First-principles data

- NbW2 (space group Fmmm): PET-OMat-S (machine-learned potential) volume 16.8 Å³ per atom
- WMoGe2Si2 (space group Cm), neutral tungsten-on-molybdenum antisite (WMo), pure-element reservoirs, 36-atom supercell: DFT-r2SCAN (remark: doubtful: it includes the strain energy of another functional's geometry) defect formation energy 0.57 eV
- bcc Fe, (001)-oriented surface, 12.7-Å-thick slab: DFT-PBEsol surface energy 3.10 J/m² [experiment: Fe (Im-3m): mean surface energy 2.1 J/m² (generally measured just below the melting point)]
- alpha-ZrSi (space group Pnma), (100) surface, 6.9 Å film: DFT-PBE density of states within about 0.2 eV of the Fermi level 0.554 states/eV per atom
- C14 Be2Fe (space group P6_3/mmc), (10-10)-oriented surface, 7.2-Å-thick slab: DFT-PBEsol work function 4.88 eV
- In2GaAl2P5 (space group Cm), neutral interstitial aluminum (Al_{i}), 30-atom host supercell: DFT (LDA) (remark: doubtful) net spin moment of the cell 0.000 μB, largest spin moment on one atom 0.000 μB
- RhPbBi (space group Ima2), (010)-oriented surface, 10.1-Å-thick slab: revPBE density of states within about 0.2 eV of the Fermi level 0.663 states/eV per atom
- CsRbSnI6 (space group F-43m): PBEsol+D3(BJ) volume 38.2 Å³ per atom
- ordered Al1.5Ga0.5O3 (space group Cm), substitutional zinc impurity at the aluminum site (ZnAl) (site 1 of 3), sublattice concentration 1/9: r²SCANh theoretical widest gap near the Fermi level 4.902 eV, theoretical gap between filled and empty levels 0.000 eV, net spin moment of the cell 1 μB, largest spin moment on one atom 0.187 μB [experiment: Al1.5Ga0.5O3 (alloy, R-3c): band gap 7.88 eV (film, XPS energy-loss onset)]
- vacancy-ordered double perovskite Cs2PtBr6, (110)-oriented surface, 11.3-Å-thick slab: PBE0@PBE theoretical smallest direct gap 3.127 eV [experiment: bulk Cs2PtBr6 (Fm-3m): optical gap 1.88 eV (powder)]
- In4Se2TeS, sheet: DFT-PBE (remark: doubtful: the cell and its end members may not have kept one structure) energy of mixing from In2SeS and In2SeTe as such sheets -2.655 meV/atom
- CsLaS2 (space group R-3m): DFT-PBEsol shear modulus (Hill average) 21.71 GPa, Young's modulus (Hill average) 55.22 GPa, elastic constant C11 73.85 GPa, elastic constant C12 23.94 GPa, elastic constant C13 24.91 GPa, elastic constant C33 67.94 GPa
- TlAsCl4 (space group Cmmm): SevenNet-l3i5 (machine-learned potential) volume 32.5 Å³ per atom
- In2Ga2As2SbP (space group Pm): DFT-r2SCAN (remark: doubtful: it includes the strain energy of another functional's geometry) energy of formation -0.34 eV per atom
- ordered Sn0.5Si0.5O2 (space group Pmn2_1): GW (G0W0 from PBEsol) theoretical band gap 3.57 eV
- In (space group P6_3/mmc), (10-10)-oriented surface, 11.4-Å-thick slab: optB88-vdW (remark: doubtful: it includes the strain energy of another functional's geometry) surface energy 0.43 J/m² [experiment: In (I4/mmm): mean surface energy 0.674 J/m² (high temperature, near melting point)]